DFT results

## ScGaO3 (R32), at 4 GPa
PBEsol+D3(BJ) results
theoretical band gap Eg: 4.1 eV

## Hf3S5Te, ultrathin sheet, both in-plane lattice constants changed by +6%
GGA-PBE results
remark: doubtful
ionization potential (IP): 6.3 eV

## GePbC (P3m1)
PET-OMAD-S (machine-learned potential) results
elastic stiffness coefficient c11: 136.1 GPa
elastic stiffness coefficient c12: 56.15 GPa
elastic stiffness coefficient c13: 28.99 GPa
elastic stiffness coefficient c33: 90.93 GPa
elastic stiffness coefficient c44: 0.15 GPa

## Cs2SnGeBr6 (P4/m)
MACE-MPA-0 (machine-learned potential) results
bulk modulus K: 21 GPa

## NbO2 (I4_1/amd), at 3 GPa
GGA-PBE results
unit-cell parameter a: 4.022 angstrom
cell length c: 8.775 angstrom
ρ: 5.843 g/cm³
mean nearest-neighbor separation: 2.012 angstrom
minimum distance from Nb to its nearest neighbors: 2.012 angstrom
maximum distance from Nb to its first-shell neighbors: 2.153 angstrom
measured: NbO2 (tetragonal, I41/a) at ambient pressure: density = 5.9 g/cm³ (theoretical density)

## InSc2N3 (P3m1)
GW (G₀W₀@PBE) results
theoretical band gap Eg: 2.6 eV

## brookite TiO2, +3% biaxial strain in (100), no Poisson relaxation
rigid-ion Morse (force field) results
remark: without LO-TO splitting
highest-frequency Γ mode without LO–TO splitting: 801 cm-1
measured: unstrained TiO2 (P42/mnm): highest zone-centre phonon = 828 cm⁻¹ (300 K, polarised Raman)

## InGaSSe (P3m1), +3.6% biaxial strain in (0001), no Poisson relaxation
HSE06@PBE results
theoretical band gap Eg: 0.3 eV

## SnGeBi4Te8, ultrathin sheet
r²SCAN results
remark: doubtful
E_vac − E_CBM: 4.9 eV

## Cd3SiO5 (P4/nmm), +1% biaxial strain in the (001) plane
GGA-PBEsol results
mean atomic volume: 13 Å³ per atom

## BN (F-43m), under uniaxial strain of +1.5% in the [111] direction
LDA results
mean atomic volume: 6 Å³ per atom
measured: unstrained BN (F-43m): volume = 5.91 Å³/atom (diffraction)

## LaScAl2O6 (P4/mmm), at 5 GPa
GGA-PBE results
unit-cell parameter a: 3.711 angstrom
cell length c: 7.407 angstrom
ρ: 5.435 g/cm³
mean nearest-neighbor separation: 1.989 angstrom
minimum distance from O to its nearest neighbors: 1.792 angstrom
maximum distance from O to its first-shell neighbors: 1.912 angstrom

## GaTe, ultrathin sheet, with the lattice vectors of GaSe
GGA-PBE results
ionization potential (IP): 4.5 eV

## alpha-Sn, at 1.5 GPa
PET-OMAD-S (machine-learned potential) results
mean atomic volume: 34 Å³ per atom
measured: Sn (Fd-3m) at ambient pressure: volume = 34.19 Å³/atom (diffraction)

## HfNb3Si3Ge (Pm), +0.5% uniaxial strain along [010]
GGA-PBE results
mean atomic volume: 16 Å³ per atom

## SiGe (Cm)
GFN1-xTB (tight binding) results
bulk modulus K: 77 GPa

## FeTe (Cmcm)
rSCAN results
remark: doubtful: it includes the strain energy of another functional's geometry
formation energy per atom: 0.3 eV atom⁻¹

## Ba2SnTiO6 (P4/mmm), under uniaxial strain of +3% in the [100] direction
GGA-PBE results
theoretical band gap Eg: 1.5 eV

## Mg2SnSiO6 (Cm), with the lattice vectors of Mg2SiGeO6
vdW-DF-cx results
remark: doubtful
hole effective mass (harmonic mean over directions): 4.243 mₑ

## Sr2HfPbO6 (I4/m)
r²SCAN results
remark: doubtful
hole effective mass (harmonic mean over directions): 1.347 mₑ

## NiCo9Al2 (P-3m1), at 2.5 GPa
CHGNet 0.3.0 (machine-learned potential) results
mean atomic volume: 11 Å³ per atom

## TiCr3N4 (Pm-3m)
PET-OMat-S (machine-learned potential) results
remark: not the ground state; without LO-TO splitting
highest-frequency Γ mode without LO–TO splitting: 524 cm-1

## SiP2O7 (P6_3/m)
mBJ results
theoretical band gap Eg: 8.0 eV

## Ru2GeSi (P2_1), at 3 GPa
PBE0@PBE results
remark: doubtful: the step to a band edge, which was taken from another method's bands, may not hold here
theoretical band gap Eg: 0.8 eV
measured: RuSi0.5Ge0.5 (alloy, P213) at ambient pressure: band gap = 0.2 eV (electrical transport)

## GeSe (P6_3mc)
LDA results
ΔE (vs. Pnma phase): 163.2 meV/atom

## PbSiSb2 (R3m), at 2 GPa
PBE+SOC results
D(E) averaged from about 0.2 eV below to about 0.2 eV above EF: 0.398 states/eV per atom

## CoCu (R-3m)
MACE-MPA-0 (machine-learned potential) results
mean atomic volume: 11 Å³ per atom

## In2GaAlO6 (R3)
GGA-PBEsol results
CBM effective mass: 0.23 mₑ

## Ca2NCl (P-3m1)
SevenNet-0 (machine-learned potential) results
mean atomic volume: 20 Å³ per atom

## CdZnSe2 (R3m), with the lattice vectors of CdZnS2
GGA-PBEsol results
mean nearest-neighbor separation: 2.383 angstrom
⟨dNN⟩ (Se site, 4-fold coordination): 2.429 angstrom

## Hf2Ge2SeS (P4mm)
GGA-PBE results
remark: doubtful
D(E) averaged from about 0.2 eV below to about 0.2 eV above EF: 0.118 states/eV per atom

## Na2ScTe2F (Cmmm)
HSE03 results
theoretical band gap Eg: 0.8 eV